First-principles data

Nitrogen incorporated on the oxygen sublattice (N(O)) in VOF2 (space group Pnn2) (1-in-8 replacement) was studied in optPBE-vdW, where its calculated largest spacing between adjacent energy levels near the Fermi level equals 1.426 eV and its calculated highest occupied to lowest unoccupied eigenvalue gap equals 0.247 eV.
A (110) film of Ag3Al7 (about 12 Å thick ({551} on the underlying cubic axes)) was studied in HSE, where its electron work function equals 4.04 eV.
Within WC, Ni2CuAl (space group Pmmm) (remark: doubtful: it includes the strain energy of another functional's geometry) is found to have a formation enthalpy of -0.36 eV per atom. Experiment gives Ni2CuAl (alloy, Pm-3m) a formation enthalpy of -155.6 kJ/mol (high-temperature direct reaction calorimetry).
Within DD-RSH-CAM, bismuth incorporated on the magnesium sublattice (Bi(Mg)) in RbKMgCl4 (space group I4mm) (1-in-5 replacement) is found to have a calculated highest occupied to lowest unoccupied eigenvalue gap of 3.849 eV, a net spin magnetisation per cell of 1 μB and a maximum local spin moment of 0.394 μB.
Ba5Ga2Bi5 (space group C2/m) was studied in PET-OMAD-S (machine-learned potential), where its formation enthalpy equals -0.74 eV per atom.
Within TASK, a nanosheet of Nb2Sn3S6Se4 (space group Cm) (1L) is found to have an ionization potential of 5.63 eV.
A neutral hydrogen interstitial (H(i)) in Ba2MgSeO6 (space group Fm-3m) (supercell size: 40 atoms, reference: pure elements) was studied in GGA-PBEsol, where its formation enthalpy equals 0.23 eV.
Within r²SCAN, antimony incorporated on the nickel sublattice (Sb(Ni)) in rutile NiF2 (space group P42/mnm) (1-in-8 replacement) (remark: doubtful: the moment doesn't fit the electron count, so bands are partly filled on this k-mesh) is found to have a net spin magnetisation per cell of 1.899 μB and a maximum local spin moment of 1.691 μB.
Within HSE, GdRu2B2(0 1 0) surface (space group Fddd) (6.7 Å thick film) (remark: doubtful: the run may have ended in a false, metastable or unconverged electronic or spin state) is found to have a magnetization M of 1.40 μ_B/atom.
Ba2AuO4(0 0 1) surface (space group I4/mmm) (6.4 Å thick film) was studied in optPBE-vdW (remark: doubtful: it includes the strain energy of another functional's geometry), where its surface formation energy equals 0.62 J/m2.
A neutral cadmium-site vacancy (V(Cd)) (site 1 of 3) in Cd3ZnS2Te2 (space group Pm) (32-atom simulation cell) was studied in GGA-PBEsol, where its calculated largest spacing between adjacent energy levels near the Fermi level equals 0.842 eV and its calculated highest occupied to lowest unoccupied eigenvalue gap equals 0.000 eV.
A neutral rhodium-site vacancy (V(Rh)) in hexagonal RhB (in the boron-rich limit, using a cell of 32 atoms) was studied in r²SCAN, where its formation enthalpy equals 2.12 eV.
Within r²SCAN, Ag7In3(1 0 0) surface (space group C2/m) (14.6 Å thick film) is found to have an average nearest-neighbour interatomic distance of 2.894 Å, a vertical distance between the film's topmost and bottommost nuclei of 13.39 Å and a shortest interatomic distance d_min of 2.816 Å.
Within r2SCAN+rVV10, K2Ag2TiS4 (space group P1) (remark: doubtful: it includes the strain energy of another functional's geometry) is found to have a formation enthalpy of -1.07 eV per atom.
Within EAM (force field), Ta8Co3NiAl12 (space group R-3m) (remark: doubtful: it relaxed to a cell whose proportions differ from the given one's by over 8%) is found to have a K0 of 126 GPa.
Within vdW-DF-cx, Sr5N2Se2 (space group C2/m) is found to have a harmonic mean of the directional hole effective masses of 1.613 m0.